First-principles data

GGA-PBE gives the monoclinic ordered Ge0.2Si0.8 (1 0 0) surface in C2/m (5.6 Å film with H-terminated surfaces) an E_vac − E_VBM of 5.13 eV.
GGA-PBEsol predicts that the (110) surface of thortveitite-type Cd2As2O7 in C2/m (16.7 Å film) has an E_vac − E_VBM of 7.29 eV.
HSE03 gives the tetragonal ordered PbS0.5Se0.5 (1 1 0) surface in P4/mmm (d_slab = 11.9 Å) an E_vac − E_VBM of 4.47 eV.
GGA-PBE gives a neutral selenium antisite on the antimony site (next to 3 S and 3 Se) in a sheet of Sb2SSeTe (35-atom simulation cell) (remark: doubtful) an E_vac − E_VBM of 5.32 eV.
LDA predicts that a nanosheet of monoclinic ordered WSe1.5S0.5 in Cm (1 ML) has an E_vac − E_VBM of 5.58 eV.
optB88-vdW predicts that a nanosheet of orthorhombic SnO in Pmn21 (1 ML) has an E_vac − E_VBM of 5.41 eV. When SnO (P4/nmm) is measured, the ionisation energy is 4.65 eV (film, p-type, measured in air, photoelectron spectroscopy in air).
GGA-PBE gives the (110) surface of GdVO4 in I41/amd (7.7 Å film) an E_vac − E_VBM of 7.35 eV.
HSE06@PBE gives a nanosheet of Bi3SbTe6 an E_vac − E_VBM of 5.51 eV.
r2SCAN+D4 predicts that a (1 1 0) slab of hieratite (K2SiF6) (d_slab = 5.7 Å) has an E_vac − E_VBM of 8.71 eV.
HSE06@PBE predicts that the hexagonal RbLiO (11-20) surface in P63/mmc (d_slab = 6.8 Å) has an E_vac − E_VBM of 3.16 eV.
GGA-PBE predicts that the (11-20) surface of La2SSe2 in P-6m2 (4.6 Å film) has an E_vac − E_VBM of 4.62 eV.
HSE06 predicts that phosphorus substituting for tellurium in a sheet of PtTe2 (4.17% P doping) has an E_vac − E_VBM of 4.99 eV.
RPBE predicts that the tetragonal Cs3BrI2 (1 1 0) surface in P4/mmm (d_slab = 9.4 Å) has an E_vac − E_VBM of 4.92 eV.
r²SCAN gives a (0 1 0) slab of příbramite (CuSbSe2) (d_slab = 8.1 Å) an E_vac − E_VBM of 5.11 eV. In experiments on CuSbSe2 (Pnma), the ionisation energy is 4.88 eV (hydrazine solution-processed film).
PBE0@PBE gives a nanosheet of orthorhombic GeS in Pnma (layer count 2) an E_vac − E_VBM of 5.64 eV. In the lab, GeS (orthorhombic layered, Pnma) shows an ionisation energy of 5.74 eV (XPS).
GGA-PBEsol gives the tetragonal ordered Ga0.5Al0.5P (1 1 0) surface in I-42d (d_slab = 3.9 Å) an E_vac − E_VBM of 5.82 eV.
vdW-DF2 predicts that a sheet of Cr2I5Br (remark: doubtful) has an E_vac − E_VBM of 5.70 eV.
GGA-PBE predicts that the ZnSe (1 1 0) surface (d_slab = 11.9 Å) has an E_vac − E_VBM of 5.65 eV. Experiment gives the (110) surface of ZnSe (F-43m) an ionisation energy of 6.82 eV ((110) face).
optB86b-vdW predicts that a nanosheet of monoclinic ordered W0.5Mo0.5S1.5Se0.5 in Pm (layer count 2) (remark: doubtful) has an E_vac − E_VBM of 5.78 eV.
HSEsol predicts that a nanosheet of trigonal MgI2O6 in P3 (1 ML) (remark: doubtful) has an E_vac − E_VBM of 9.94 eV.
GGA-PBE gives the γ-TeO2 (0 0 1) surface in P212121 (d_slab = 17.6 Å) an E_vac − E_VBM of 6.93 eV.
GGA-PBE predicts that the rhombohedral LaAuO2 (11-20) surface in R-3m (d_slab = 5.8 Å) has an E_vac − E_VBM of 3.89 eV.
GGA-PBEsol gives the rhombohedral InAlO3 (11-20) surface in R3c (d_slab = 5.2 Å) an E_vac − E_VBM of 6.46 eV.
optB86b-vdW gives the (100) surface of HfO2 in Pca21 (5.2 Å film) an E_vac − E_VBM of 7.56 eV.